Relaxed structures from a DFT study of Be on Mo's site in MoS2 (P63/mmc)

They can include metastable forms and reference structures, such as a clean host or a free molecule. Learned potentials proposed many of the starting structures, and made any amorphous part.

A periodic cell (BeMo17S36), relaxed in DD-RSH-CAM with forces of up to 0.13 eV/Å left:
54
Lattice="9.5196 0 0 4.7598 8.2442 0 0 0 12.4361" pbc="T T T"
S 1.694 0.823 1.476
S 6.365 3.631 1.539
S 3.153 3.654 1.474
S 9.49 3.814 1.476
S 4.739 6.449 1.541
S 7.963 6.433 1.456
S 4.87 0.927 1.553
S 11.168 6.505 1.551
S 8.308 1.134 1.991
Mo 3.171 1.769 2.969
Mo 4.735 4.567 3.047
Mo 11.049 4.608 2.966
Mo 7.889 4.666 3.031
Mo 6.4 7.249 3.03
Mo 9.518 7.329 3.054
Mo 6.343 1.854 3.159
Mo 12.705 7.314 3.16
Be 9.268 1.688 3.884
S 1.576 0.857 4.544
S 3.091 3.619 4.497
S 9.464 3.686 4.542
S 4.697 0.914 4.586
S 6.325 3.7 4.611
S 4.779 6.379 4.609
S 7.951 6.424 4.624
S 11.07 6.357 4.586
S 7.746 0.805 4.88
S 3.18 1.836 7.79
S 6.347 1.841 7.793
S 9.527 1.836 7.785
S 4.763 4.582 7.794
S 7.936 4.584 7.79
S 11.114 4.583 7.789
S 6.351 7.329 7.792
S 9.525 7.332 7.791
S 12.702 7.325 7.793
Mo 1.596 0.923 9.322
Mo 4.769 0.924 9.325
Mo 7.943 0.924 9.318
Mo 3.18 3.67 9.328
Mo 6.356 3.672 9.328
Mo 9.529 3.671 9.321
Mo 4.769 6.418 9.329
Mo 7.943 6.419 9.325
Mo 11.117 6.419 9.324
S 3.177 1.831 10.86
S 6.356 1.833 10.858
S 9.524 1.835 10.853
S 4.763 4.582 10.86
S 7.942 4.583 10.856
S 11.108 4.584 10.858
S 6.353 7.335 10.857
S 9.528 7.333 10.856
S 12.697 7.337 10.858
